Calculated properties

ordered MgS0.5Te0.5 (P3m1), under biaxial strain of +2% in the (0001) plane
functional: PBEsol
ε_zz (z normal to the (0001) plane): -2.437 %

ordered Cd0.75Zn0.25Se (Cmmm)
functional: PET-MAD-S 1.6 (machine-learned potential)
lowest optical phonon frequency at Γ (imaginary shown as negative): -66.89 cm^-1

Fe6CuSn4 (R-3m), at 5 GPa
functional: PBEsol
volume change: -3.504 %

AgCu5Sb2 (Amm2)
functional: PBE
N(E) within ~0.2 eV of E_F: 0.252 states/eV per atom

Li2La (Fd-3m)
functional: SevenNet-l3i5 (machine-learned potential)
heat of formation: 0.08 eV atom⁻¹

ordered GaTe0.5S0.5 (Fmmm), at 4.5 GPa
functional: r2SCAN
length of lattice vector a: 6.319 Å
unit cell dimension b: 10.55 Å
cell parameter along the c axis: 10.83 Å
D_calc: 5.505 g/cc
mean distance to the closest neighbouring atom: 2.585 Å
shortest center-to-vertex distance in the S coordination polyhedron: 2.290 Å

cubic mercury difluoride
functional: PBE
lowest optical phonon frequency at Γ (imaginary shown as negative): 165.3 cm^-1

NaBiSn2O6 (C2/m)
functional: MACE-MPA-0 (machine-learned potential)
remark: without LO-TO splitting
highest optical phonon frequency at Γ: 689 cm^-1

In3AsSb2 (I4/mmm), under biaxial strain of -3% in the (001) plane
functional: PBE
strain energy E_s: 20.87 meV per atom
mean in-plane stress σ_∥ (positive = tensile): -4.103 GPa

1T-TiSe2 (P-3m1)
functional: vdW-DF-C09
N(E) within ~0.2 eV of E_F: 0.284 states/eV per atom
⟨v_F⟩: 4.021 10⁵ m/s

ordered VSi1.5Ge0.5 (Amm2)
functional: PET-OMAD-S (machine-learned potential)
heat of formation: -0.44 eV atom⁻¹

Sr3TiO5 (I4/mcm)
functional: rigid-ion Morse (force field)
lowest optical phonon frequency at Γ (imaginary shown as negative): -62.02 cm^-1

Sn2Ge5Si5 (Pm)
functional: PBEsol
heat of formation: 0.08 eV atom⁻¹

SrAl2ZrO6 (P4/mmm), at 6 GPa
functional: MACE-MPA-0 (machine-learned potential)
mean atomic volume: 10.0 A^3/atom

HfMoN2 (P-6m2), -3% biaxial strain in the (0001) plane
functional: PET-OMAD-S (machine-learned potential)
mean atomic volume: 11.8 A^3/atom

SrPb3 (Pm-3m), -3% biaxial strain in (001), no Poisson relaxation
functional: r2SCAN
calculated electronic band gap: 0.00 eV
observed: unstrained SrPb3 (Pm-3m): band gap = 0 eV (a metal, no gap)

Y2PtZn (P4/mmm), under biaxial strain of +0.5% in the (001) plane
functional: r2SCAN
remark: without LO-TO splitting
highest optical phonon frequency at Γ: 188 cm^-1

Ga3AlO6 (Cm), at 4 GPa
functional: PBE0@PBE
calculated smallest valence-to-conduction band gap at the same k-point: 5.239 eV
observed: Al0.5Ga1.5O3 (alloy, monoclinic beta, C2/m): band gap = 5.15 eV (film, XPS energy loss onset)

Ta3TiC4 (Pm-3m)
functional: PET-OMat-S (machine-learned potential)
mean atomic volume: 11.0 A^3/atom

InGaO3 (R32), +3% biaxial strain in the (10-10) plane
functional: PET-OMAD-S (machine-learned potential)
strain energy E_s: 16.62 meV per atom
mean in-plane stress σ_∥ (positive = tensile): 7.672 GPa

Cu4In3GaO8 (P-3m1), under biaxial strain of +0.75% in the (0001) plane
functional: PBEsol
strain energy E_s: 0.692 meV per atom
mean in-plane stress σ_∥ (positive = tensile): 1.417 GPa

FeCoO2 (P2/m)
functional: PBEsol
largest on-site spin moment: 3.433 Bohr magnetons

Ba2TiSnO6 (P4/mmm), uniaxial strain ε = +1.2% along [001]
functional: PET-MAD-S 1.6 (machine-learned potential)
mean atomic volume: 13.5 A^3/atom

YGa2AlP4 (Pm)
functional: LDA
heat of formation: -0.50 eV atom⁻¹